DFT results

crystal & symmetry & case & theory & remark & result & experimental value \\
\hline
orthorhombic Cs$_{4}$GeP$_{4}$Se$_{12}$ & Pca2$_{1}$ & - & r2SCAN meta-GGA & - & cohesive energy 3.10 eV per atom & - \\
orthorhombic VNa$_{3}$B$_{6}$O$_{13}$ & P2$_{1}$2$_{1}$2$_{1}$ & r²SCAN-relaxed geometry & CAM-B3LYP & - & calculated band gap 8.44 eV & - \\
β-Na2S2 & P63/mmc & - & HSE06+D3 & - & calculated band gap 2.47 eV & - \\
chalcostibite copper antimony disulfide & - & r2SCAN-D4 optimized structure & r2SCAN meta-GGA & of the electrons alone, at long wavelengths & refractive index 3.50; birefringence 0.179 & - \\
LiMgPO4 & Pnma & - & HSEsol & - & calculated least direct gap 7.63 eV & - \\
HfRh3 & Pm-3m & - & rVV10 & - & net moment 0.00 μB per atom & - \\
orthorhombic SnSr$_{2}$S$_{3}$F$_{2}$ & Pnma & - & HSE06+D3 & - & lattice constant a 5.863 Å; lattice constant b 18.757 Å; lattice constant c 5.846 Å & a = 5.936, b = 18.842, c = 5.949 Å (diffraction, on the paper's own axes) \\
tetragonal thallium gallium telluride (TlGaTe$_{2}$) & I4/mcm & - & AM05 & - & longitudinal speed of sound 2.42 km/s; transverse speed of sound 1.40 km/s; Debye temperature 146 K & Debye temperature 155 K (TlSe type) \\
cubic spinel cadmium chromite & - & - & PBE+D3 & the highest polar mode's & TO phonon at Γ 575 cm⁻¹ & - \\
filled skutterudite Ru$_{4}$LaP$_{12}$ & - & - & r2SCANh & - & net moment 0.03 μB per atom & - \\
alpha-beryllium oxide & - & - & HSE06 hybrid DFT & - & calculated band gap 9.58 eV & band gap 10.6 eV \\
smithsonite (ZnCO3) & R-3c & - & DFT (PBE) & - & energy of formation -1.40 eV per atom & formation enthalpy -818.9 kJ/mol (smithsonite, single crystal, 298 K) \\
alpha-cadmium sulfate & Pmn2$_{1}$ & - & PET-OMATPES (a learned potential that was trained on r2SCAN), at its own relaxed structure and not DFT's & - & volume 12.2 Å³ per atom & volume 12.12 Å³/atom (diffraction) \\
rhombohedral BiKSe$_{2}$ & R$\bar{3}$m & - & vdW-DF3-opt2 & - & calculated band gap 1.12 eV & band gap 1.09 eV (powder, diffuse reflectance) \\
TiBe12 & I4/mmm & - & r2SCAN+D4 & - & isotropic shear modulus 146 GPa; isotropic Young's modulus 319 GPa; isotropic Poisson's ratio 0.0919; elastic constant C11 375 GPa; elastic constant C12 -6.3 GPa; elastic constant C13 31.4 GPa & shear modulus 128 GPa (D2b), Young's modulus 282 GPa (D2b), Poisson's ratio 0.099 (D2b) \\
marcasite-type chromium diantimonide & - & - & optB88-vdW & - & spin moment of Cr 2.63 μB & ordered moment 1.9 μB (orthorhombic marcasite, for Cr, neutron diffraction) \\
cubic GaVNi$_{2}$ & Fm$\bar{3}$m & - & DFT-LDA & - & net moment 0.00 μB per atom & - \\
hexagonal Mo$_{3}$Zn$_{2}$O$_{8}$ & P6$_{3}$mc & - & RPBE & - & energy of formation -1.64 eV per atom & - \\
beta-NaFeO2-type lithium thiogallate & - & - & HSE06+D3 & - & calculated band gap 4.43 eV & band gap 4.15 eV (orthorhombic Pna21, single crystal, optical absorption) \\
HoNiSb & F-43m & - & OFR2 & - & energy of formation -0.99 eV per atom & - \\
FeB-type lanthanum monosilicide & Pnma & - & revPBE+D3 & - & volume 24.4 Å³ per atom & volume 25.16 Å³/atom (diffraction) \\
vacancy-ordered double perovskite cesium hexabromostannate & Fm$\bar{3}$m & - & HSE06+D3 & - & volume 34.4 Å³ per atom & - \\
chalcopyrite copper aluminum disulfide & - & - & r2SCAN+D3 & - & elastic constant C33 127 GPa; elastic constant C44 53.0 GPa; elastic constant C66 52.3 GPa & - \\
monoclinic copper germanium sulfide & - & - & HSEsol & - & Debye temperature 365 K & Debye temperature 254 K (300 K) \\
rhombohedral antimony telluride & - & - & PBEsol, harmonic, on the crystal relaxed again in that & without LO-TO splitting & top optical phonon 166 cm⁻¹ & highest zone-centre phonon 165 cm⁻¹ (rhombohedral, Raman spectroscopy) \\
cubic Os$_{2}$CsO$_{6}$ & Fd$\bar{3}$m & - & vdW-DF-cx & - & lattice constant a 10.163 Å & a = 10.149 Å (β-pyrochlore) \\
orthorhombic tungsten ditelluride (WTe$_{2}$) & Pmn2$_{1}$ & - & MS2 & - & net moment 0.00 μB per atom & - \\
antiferroelectric orthorhombic lead hafnate & - & - & HSE06 hybrid DFT & - & electronic permittivity 5.15 & - \\
perovskite potassium zinc fluoride & - & - & revPBE & - & bulk modulus 61 GPa & bulk modulus 77.6 GPa (from measured elastic constants) \\
tetragonal IrEuGe$_{3}$ & I4mm & - & DFT (PBEsol) & - & elastic constant C33 174 GPa; elastic constant C44 41.8 GPa; elastic constant C66 45.0 GPa & - \\
cubic nickel orthosilicate (Ni$_{2}$SiO$_{4}$) & Fd$\bar{3}$m & - & HSE06+D3 & D3 may have made this false & elastic constant C33 396 GPa; elastic constant C44 110 GPa; elastic constant C66 110 GPa & C44 106 GPa (single crystal, 293 K, Brillouin spectroscopy) \\
CaV2O6 & C2/m & - & r2SCAN+rVV10 & - & static permittivity 11.8 & static permittivity 10.2 (monoclinic, ceramic, microwave frequency, 95.5% dense) \\